DFT results

AlB2P2As [P3m1], (11-20) surface, 3.5 Å film / r²SCAN+D3(BJ) (remark: doubtful: it includes the strain energy of another functional's geometry) / surface formation energy: 0.88 J/m^2
diamond-cubic Ge / LAK / cell volume per atom: 24.3 A^3/atom [measured: volume = 22.64 Å³/atom (298 K, diffraction)]